Simulation summary

ordered Ge0.75Sn0.25 [P21/m], (001)-plane biaxial strain: -0.8% by GFN1-xTB (tight binding) => energy relative to the unstrained structure 1.089 meV per atom, average in-plane stress (σxx + σyy)/2 (tensile > 0) -0.785 GPa
TiSi5C6 [P3m1] by PBEsol => unit-cell edge length a 3.113 Å, cell parameter along the c axis 15.45 Å, mass density 3.336 g/cm³, average nearest-neighbour interatomic distance 1.902 Å, smallest first-neighbour distance of titanium 1.980 Å, maximum first-shell bond length around titanium 2.059 Å
Cr4GaTlC2 [P-6m2] by LDA => heat of formation -0.02 eV per atom
In6NP3Sb2 [P3m1], -2.4% uniaxial deformation along [1-100] by PBE (remark: doubtful: the k-mesh, or the interpolation on it, may be too coarse) => DOS near EF (about ±0.4 eV) 0.101 states/eV per atom
Bi4Nb2Te5Se [P3m1], same cell size and shape as Bi4Sb2Te5Se by PBE+D3(BJ) => DOS near EF (about ±0.4 eV) 0.924 states/eV per atom
Cu3AsSe2S2 [Cmm2] by PET-MAD-S 1.6 (machine-learned potential) => lowest optical phonon frequency at Γ (imaginary shown as negative) -51.47 1/cm
InPS4 [I-4], +3% [100] uniaxial strain, lateral dimensions fixed by HSE06@PBE => calculated Eg (direct) 3.415 eV; vs experimental value: unstrained InPS4 (I-4): band gap 3.44 eV
Ti2N2O [Cmc21] by PBEsol => CBM effective mass 0.93 m_e
CoPtNi [Imm2], +0.75% uniaxial deformation along [100] by CHGNet 0.3.0 (machine-learned potential) => energy relative to the unstrained structure 0.301 meV per atom, longitudinal stress in uniaxial tension (+) or compression (−) 0.922 GPa
ordered Cd0.5Zn0.5Br2, free-standing 2D crystal by PET-MAD-S 1.6 (machine-learned potential) => average two-dimensional elastic modulus E2D 29.90 N/m
ordered W0.75Mo0.25O3 [Amm2], -2.4% uniaxial deformation along [010] by r²SCAN (remark: doubtful) => orientationally averaged effective hole mass (harmonic average) 1.577 m_e, energy relative to the unstrained structure 5.955 meV per atom
PbHfO2F2 [R3m] by SevenNet-l3i5 (machine-learned potential) => elastic stiffness constant C44 44.88 GPa, Poisson's ratio νH in the Hill approximation 0.326, polycrystalline longitudinal elastic wave velocity vl 4.110 km s⁻¹, vt (polycrystal) 2.089 km s⁻¹, ΘD (elastic) 287.6 K
rock-salt TiN by r²SCAN => bulk modulus B 295 GPa; vs experimental value: bulk modulus 325 GPa (cubic)
ordered Ge1.5Si1.5N4 [Pm], +2.25% biaxial strain parallel to (001), zero out-of-plane strain by PBEsol => average nearest-neighbour interatomic distance 1.785 Å, smallest first-neighbour distance of germanium 1.834 Å, maximum first-shell bond length around germanium 1.886 Å
Ag5CuIn2 [Pmm2] by PBE => cell volume per atom 18.3 Å³/atom
Al3Ga3WO12 [R3], under 6 GPa by PBEsol => cell volume per atom 9.3 Å³/atom